First-principles data

ordered MgSe₀.₂Te₀.₈ [I4̄m2], ε_biax = -2% in the (001) plane by PBEsol+SOC → mean atomic volume 31.4 Å3/atom
NaYO2 [P63/mmc] by PET-OMat-S (machine-learned potential) → mean atomic volume 14.4 Å3/atom; vs experiment: NaYO2 (C2/c): volume = 13.62 Å³/atom (diffraction)